DFT results

With PBEsol, we obtain for GaSb₄P₂As₃ (No. 44) (remark: without LO-TO splitting) a highest zone-center phonon frequency of 334 cm⁻¹.

With LAK, we obtain for Cs₂MoO₂S₂ (No. 15) a calculated band gap of 2.83 eV.

Calculations on Ba₄ZnO₅ (No. 79) with PBEsol yield a lowest optical phonon at the zone centre (negative if imaginary) of -154.1 cm⁻¹.

With rSCAN, we obtain for ZrTiPd (No. 129) (-1.6% isotropic strain within the (001) plane) a density of states within about 0.2 eV of the Fermi level of 0.907 states/eV per atom.

Calculations on BaSr₂SnC (No. 123) with r2SCAN yield a density of 4.626 g/cm³, a mean distance to the nearest neighbour of 2.896 Å, a lattice constant a of 5.573 Å, a lattice constant c of 5.123 Å and a mean distance from the C site to its 6 nearest neighbours of 2.712 Å.

With HSE06, we obtain for TiCuAl₃ (No. 156) a formation energy of -0.13 eV per atom.

Calculations on ZrSn₂S₃Se₃ (No. 156) with EV93 yield a calculated band gap of 0.85 eV.

Calculations on LiBiH6 (P312) with PET-MAD-S 1.6 (machine-learned potential) yield a volume of 10.9 Å³ per atom.

With PBEsol, we obtain for Al₃PAsSb (No. 8) a mean electron effective mass of 0.32 electron masses.

With rSCAN, we obtain for K₂NaI₂Br (No. 71) (remark: doubtful: it includes the strain energy of another functional's geometry) an energy of mixing from K2NaI3 and K2NaBr3 in the Immm structure of 7.552 meV/atom.

Calculations on Cs₂Ca₂Br₅Cl (No. 38) with r2SCAN yield a formation energy of -2.41 eV per atom.

With r2SCAN, we obtain for RbNCO (No. 160) a calculated band gap of 4.74 eV.

With HSE06, we obtain for Mg₂Zn₂Se₃Te (No. 8) a mean distance from Zn to its 4 nearest neighbours of 2.532 Å and a mean distance from Mg to its 4 nearest neighbours of 2.629 Å.

Calculations on CdHg₃S₂Te₂ (No. 38) with HSE06 yield a calculated smallest direct gap of 0.268 eV.

Calculations on NaLi3Cl4 (Imm2) with AM05 yield a mean electronic relative permittivity of 2.459 and a long-wavelength refractive index (mean over directions) of 1.568.

Calculations on tetragonal SiS₂ (No. 122) (-1.6% isotropic strain within the (001) plane) with r2SCAN yield a volume of 21.9 Å³ per atom. In the lab, unstrained SiS2 (I-42d) shows a volume of 21.34 Å³/atom (diffraction).

Calculations on SnSi3 (Cmcm) with PBEsol yield a longest distance from Si to its first shell of neighbours of 2.521 Å.

Calculations on H2As2ZrO6 (P-3m1) (on the lattice of H2P2ZrO6) with OFR2 yield a calculated band gap of 4.57 eV.

With r2SCAN, we obtain for KCuCl₂ (No. 122) a lowest optical phonon at the zone centre (negative if imaginary) of 46.79 cm⁻¹.

Calculations on Sr2CN2F2 (P-3m1) with SevenNet-l3i5 (machine-learned potential) yield an elastic constant C44 of 13.57 GPa, a Poisson's ratio (Hill average) of 0.345, a longitudinal speed of sound in a polycrystal of 4.981 km/s, a transverse speed of sound in a polycrystal of 2.425 km/s and an elastic Debye temperature of 313.1 K.

Calculations on tetradymite (Bi₂Te₂S) (No. 166) (under uniaxial strain of -3% in the [11-20] direction, other dimensions fixed) with HSE06 yield a calculated smallest direct gap of 0.733 eV. As measured, unstrained Bi2Te2S (R-3m) has a band gap of 0.22 eV (polycrystal, from the Seebeck coefficient against temperature).

Calculations on PbMgCd2Zn2Se6 (Cm) with r2SCAN (remark: doubtful) yield a hole mass (harmonic mean over directions) of 1.638 m_e.

With r2SCAN, we obtain for Y₃NbO₇ (No. 63) a formation energy of -3.63 eV per atom.

With GLLB-SC, we obtain for ordered Hf₀.₅Zr₀.₅O₂ (No. 115) (1:1 superlattice) a calculated band gap of 7.43 eV.

Calculations on MgZn₃Ge₄O₁₂ (No. 5) with PBEsol yield a transverse speed of sound in a polycrystal of 3.093 km/s and an elastic Debye temperature of 460.3 K.

Calculations on GaAlS2Se (Cm) (+1% biaxial strain in the (100) plane, other dimensions held) with GW (G₀W₀@HSE06) yield a calculated smallest direct gap of 3.776 eV.

Calculations on Sr₂FeO₂F₂ (No. 139) (uniaxial strain ∥ [110]: -3.6%) with PET-OMat-S (machine-learned potential) yield a lowest optical phonon at the zone centre (negative if imaginary) of 112.8 cm⁻¹.

With HSE06, we obtain for In₂GaAsSb₂ (No. 119) a volume of 30.8 Å³ per atom.

With r2SCAN, we obtain for ZrCuGe (No. 129) a resistivity at 300 K of 14.5 μΩ cm.

With HISS, we obtain for ordered HgS₀.₂₅Se₀.₇₅ (No. 6) a volume of 27.9 Å³ per atom.

Calculations on NbW₃ (No. 123) with PBEsol yield a density of states within about 0.2 eV of the Fermi level of 0.384 states/eV per atom, a mean Fermi velocity of 7.915 10⁵ m/s, a shear modulus (Hill average) of 130.1 GPa, a Young's modulus (Hill average) of 339.3 GPa, an energy relative to the Fm-3m structure of 9.55 meV/atom and a Poisson's ratio (Hill average) of 0.304.

With r2SCAN-L, we obtain for YAu2Sn (I4/mmm) a volume of 21.8 Å³ per atom.